{"compound": "Pd3Pt5B4", "space_group": "Cm", "method": "DFT-LDA", "remark": "doubtful: it includes the strain energy of another functional's geometry", "E_f [eV/atom]": -0.27}
{"compound": "NbNiSi", "space_group": "Imma", "method": "HSE", "density of states within about 0.2 eV of the Fermi energy [states/eV per atom]": 0.412, "Voigt–Reuss–Hill shear modulus [GPa]": 142.7, "VRH Young's modulus [GPa]": 355.4, "Poisson's ratio from the Hill-averaged bulk and shear moduli": 0.246, "speed of sound (longitudinal, polycrystalline) [km s⁻¹]": 7.411, "polycrystalline transverse sound velocity [km s⁻¹]": 4.303}
{"compound": "MgScAlO4", "space_group": "Imma", "method": "HSE", "E_f [eV/atom]": -3.23}
{"compound": "AgBC4N4", "space_group": "P-43m", "system": "-1% uniaxial strain along [001]", "method": "GGA-PBEsol", "calculated minimum direct energy gap [eV]": 4.261}
{"compound": "In2Ga5Sb7", "space_group": "R3m", "method": "r2SCAN0+SOC", "calculated minimum direct energy gap [eV]": 0.968}
{"compound": "2H beta-GaSe", "system": "external pressure of 0.5 GPa", "method": "rev-vdW-DF2", "average volume per atom [Å^3/atom]": 24.6, "experiment": "GaSe (P63/mmc) at ambient pressure: volume 24.13 Å³/atom (diffraction)"}
{"compound": "Hf3NbRu2", "space_group": "I-4m2", "method": "r²SCAN", "remark": "doubtful", "alloy formation enthalpy from the P4/mmm parent compounds Hf2Ru and Nb2Ru [meV per atom]": 8.396}
{"compound": "ordered Mg0.5Zn0.5CuGa", "space_group": "P-3m1", "system": "with the lattice vectors of MgIr2ZnGa2", "method": "BEEF-vdW", "density of states within about 0.2 eV of the Fermi energy [states/eV per atom]": 0.293}
{"compound": "CaLaS2", "space_group": "P4/mmm", "method": "HSE", "remark": "doubtful: it includes the strain energy of another functional's geometry", "E_f [eV/atom]": -2.27}
{"compound": "Ti6GeSi2", "space_group": "P-62m", "method": "r²SCAN", "ab-plane electron-phonon resistivity at 300 K [uOhm cm]": 103.9, "c-axis ρe-ph at 300 K [uOhm cm]": 18.38, "λe-ph": 0.328, "electron mean free path at 300 K [nm]": 5.744}
{"compound": "CaAgAl4", "space_group": "F-43m", "method": "HSE", "remark": "doubtful", "density of states within about 0.2 eV of the Fermi energy [states/eV per atom]": 0.599}
{"compound": "K2CaI3Br", "space_group": "Cm", "method": "SevenNet-l3i5+D3(BJ) (machine-learned potential)", "average volume per atom [Å^3/atom]": 37.8}
{"compound": "CdH4O2Br2", "space_group": "C2/m", "method": "GGA-PBEsol", "E_f [eV/atom]": -1.03}
{"compound": "K2LaYTe4", "space_group": "P2/m", "method": "GGA-PBEsol", "E_f [eV/atom]": -1.42}
{"compound": "Zr2AgAl", "space_group": "I4/mmm", "method": "HSE", "calculated energy gap [eV]": 0.00}
{"compound": "Zr2TiTe6", "space_group": "C2/m", "method": "r2SCAN+rVV10", "E_f [eV/atom]": -0.97}